Calculated properties

cadmium zinc tin oxide CdZnSn2O6 (R3), under +3.6% shear between [0001] and [11-20]
functional: MACE-MPA-0 (machine-learned potential)
strain energy per atom: 0.943 meV/atom
tangential stress: 0.677 GPa

ScYGaN3 (P3m1)
functional: GW (G0W0@PBE)
calculated smallest direct gap: 2.641 eV

MoSeTe (P-6m2), +1.5% shear strain between [11-20] and [0001]
functional: rVV10
lowest optical phonon frequency at Γ (imaginary shown as negative): 22.89 cm^-1

cuprous aluminum tetrachloride (P2/m), +1.2% strain applied along the [100] axis
functional: PBE+D3(BJ)
effective mass of electrons: 0.47 m₀

Zn2SeTe (P3m1)
functional: Stillinger-Weber (force field)
arithmetic mean of the Voigt and Reuss shear moduli: 32.76 GPa
Hill-averaged Young's modulus: 86.24 GPa
C11: 132.6 GPa
C12: 63.40 GPa
C13: 49.18 GPa
C33: 118.8 GPa

YIn2BN4 (I4/mmm)
functional: PET-OMAD-S (machine-learned potential)
remark: without LO-TO splitting
top zone-centre optical mode: 963 cm^-1

indium gallium aluminum nitride InGa3Al2N6 (Cm)
functional: PET-OMat-S (machine-learned potential)
E_f: -0.71 eV atom⁻¹

gold copper oxide AuCuO2 (R-3m), lattice fixed to that of LaCuO2
functional: r²SCAN
density of states N(E) averaged over approximately E_F ± 0.2 eV: 0.686 states/eV per atom
⟨v_F⟩: 2.802 10⁵ m/s

AlBNAs (P-6m2)
functional: r2SCAN+D3(BJ)
calculated smallest direct gap: 0.838 eV

yttrium tin nitride Y3Sn6N11 (P4bm)
functional: PET-OMAD-S (machine-learned potential)
E_f: -0.22 eV atom⁻¹

FeSi-type ruthenium monosilicide, 4.5 GPa
functional: HSE
remark: doubtful: the step to a band edge, which was taken from another method's bands, may not hold here
calculated smallest direct gap: 0.740 eV
measured: RuSi (P213) at ambient pressure: band gap 0.26 eV (electrical transport)

ordered Hf0.5Zr0.5O2 (P-4m2), -1.6% strain applied along the [110] axis
functional: HSE06@PBE
calculated smallest direct gap: 6.339 eV

nickel hafnium oxide NiHfO3 (R3c)
functional: HSE
total magnetic moment per atom: 0.00 μ_B/atom

manganese bismuth selenide MnBi2Se4 (C2/m), -1.5% (001) biaxial strain
functional: GGA-PBE
largest local spin magnetic moment μ_spin: 4.667 μB
measured: unstrained MnBi2Se4 (C2/m): ordered moment 3.45 μB (single crystal, for Mn, 4.2 K, single-crystal neutron diffraction)

cubic lanthanum aluminate (Pm-3m), +2.4% (111) biaxial strain
functional: GW (G0W0@PBE)
calculated smallest direct gap: 4.721 eV
measured: unstrained LaAlO3 (rhombohedral perovskite, R-3c): band gap 5.5 eV (single crystal, 300 K, VUV optical absorption)

hexagonal rhenium diboride
functional: PET-OMat-S (machine-learned potential)
remark: without LO-TO splitting
top zone-centre optical mode: 774 cm^-1